Computed values

Compound; Space group; System; Theory; Remark; Result; experiment
BiSb3S2Te4; Cm; Se substituting for S (next to 3 Bi), 1 in 6; PBE+D3(BJ); -; energy of substitution 0.11 eV; -
TiNbGe2; Cmmm; (010) surface, 7.0 Å film; MACE-MPA-0 (machine-learned potential); -; γ_surf 1.02 J/m²; -
ordered Mg0.5Zn0.5Se; P3m1; (11-20) surface, t_film = 8.2 Å; PET-OMAD-S (machine-learned potential); -; γ_surf 0.37 J/m²; -
NiPtGeSi; Pmn21; (100) surface, t_film = 7.1 Å; DFT (PBE); doubtful: it includes the strain energy of another functional's geometry; γ_surf 1.42 J/m²; -
Ta2Nb2Mo2C3; C2/m; (001) surface, 20.9 Å film; DFT (PBEsol); -; average DOS within approximately ±0.2 eV of the Fermi level 0.484 states/eV per atom; -
ordered Hf0.5Ti0.5C; P4/mmm; boron incorporated on the carbon sublattice (next to 2 Hf and 4 Ti), 1/16 substitution; DFT (PBEsol); -; average DOS within approximately ±0.4 eV of the Fermi level 0.177 states/eV per atom; -
LaMgSi; I41md; (110) surface, t_film = 4.6 Å; DFT-LDA; -; WF 3.49 eV; -
Au3NbSe3S; R3m; -; DFT-LDA; -; "calculated largest energy gap near the Fermi level 0.245 eV; calculated E_LUMO − E_HOMO 0.245 eV"; -
MgLu; P-6m2; (11-20) surface, t_film = 9.8 Å; DFT (PBEsol); -; WF 3.31 eV; -
HfTiN; Cmmm; (100) surface, t_film = 10.4 Å; RPBE; doubtful: it includes the strain energy of another functional's geometry; γ_surf 1.88 J/m²; -
Ni; Fm-3m; -; DFT (PBE); -; "average DOS within approximately ±0.2 eV of the Fermi level 1.593 states/eV per atom; average electron speed at the Fermi level 2.932 10⁵ m/s; spin polarization around the Fermi energy -78.63 %; maximum local spin moment 0.658 μB"; ordered moment = 0.62 μB (for Ni, neutron scattering)
ordered YbSe0.25S0.75; Pm-3m; -; r2SCAN meta-GGA; -; "ρ 8.075 g/cm^3; average nearest-neighbor distance 2.815 Å; cell parameter a 5.629 Å; average bond length from Se to its 6 closest atoms 2.815 Å; average bond length from S to its 6 closest atoms 2.815 Å"; -
W2Pt3Au3; P4mm; -; DFT-LDA; -; calculated energy gap 0.00 eV; -
greenockite (cadmium(II) sulfide); -; neutral native sulfur interstitial, biaxially strained by -1.6% in the (0001) plane, cell of 36 atoms; DFT (PBE); -; "calculated largest energy gap near the Fermi level 0.628 eV; calculated E_LUMO − E_HOMO 0.628 eV"; undoped CdS (wurtzite, P63mc): band gap = 2.42 eV (at Γ)
ordered Sn1.5Ge1.5H; -; two-dimensional (2D) nanosheet; DFT (PBEsol); -; WF 4.32 eV; -
zirconium silicon selenide (ZrSiSe); P4/nmm; (100) surface, t_film = 9.0 Å; DFT (PBE); -; WF 4.55 eV; -